| Compound | Symmetry | Case | Method | Remark | Cell volume per atom [Å³/atom] | lab value |
|---|---|---|---|---|---|---|
| Zn5S4Te | I-4m2 | - | HSE06 | - | 21.6 | - |
| Sn3Pb3S4Se2 | P3m1 | - | PBEsol | - | 25.5 | - |
| YSH | P63/mmc | - | vdW-DF-cx | - | 14.8 | - |
| CsRbTe (cesium rubidium telluride) | P4/nmm | -3% biaxial strain parallel to (001) | PBEsol | - | 51.5 | - |
| BaSr2Cu3O6 (barium strontium copper oxide) | C2/m | - | PBEsol | - | 13.6 | - |
| Ti3Ge (titanium germanide) | Cmcm | - | HSE06 | - | 15.9 | - |
| MgZn3Cl8 (magnesium zinc chloride) | C2 | - | PBEsol | doubtful | 26.9 | - |
| In3GaTeSe3 | Pm | - | r2SCAN | - | 28.2 | - |
| distrontium cuprate | Immm | ε_[001] = -2%, uniaxial | PET-MAD-S 1.6 (machine-learned potential) | - | 14.3 | unstrained Sr2CuO3 (Immm): volume 14.54 Å³/atom (diffraction) |
| WMoTiC3 (tungsten molybdenum titanium carbide) | P-6 | - | HISS | - | 10.2 | - |
| Mg3HgTe4 (magnesium mercury telluride) | P-43m | - | PBEsol | - | 33.6 | - |
| ScAuAg intermetallic | I4mm | - | HSE06 | - | 18.5 | - |
| In4Sb3P | Cm | - | BEEF-vdW | - | 34.6 | - |
| LiHg2AlSe4 (lithium mercury aluminum selenide) | I-4 | - | r2SCAN | - | 26.0 | - |
| lanthanum hafnate | C2/m | - | r2SCAN | - | 18.1 | - |
| Ta2AuGa intermetallic | Cmm2 | - | rSCAN | - | 17.1 | - |
| zinc-blende indium nitride | - | - | PBEsol | - | 15.5 | InN (P63mc): volume 15.39 Å³/atom (diffraction) |
| ZrSnPtS6 (zirconium tin platinum sulfide) | P3m1 | - | rVV10 | - | 21.9 | - |
| BaFeRhP2 (barium iron rhodium phosphide) | I-4m2 | ε_[001] = +0.5%, uniaxial | PET-OMat-S (machine-learned potential) | - | 19.3 | - |
| delafossite silver indium oxide | - | - | r²SCAN+D4 | - | 14.6 | volume 14.63 Å³/atom (diffraction) |
| SrTiSb | I4/mmm | +0.5% biaxial strain in the (110) plane | HSE06 | - | 27.9 | - |
| ScNb2Ru3 intermetallic | P4/mmm | - | rev-vdW-DF2 | - | 15.9 | - |
| BaMgAg2Al | I-4m2 | - | AM05 | - | 24.3 | - |
| MgBaAsF | P4/nmm | - | vdW-DF-cx | - | 22.7 | - |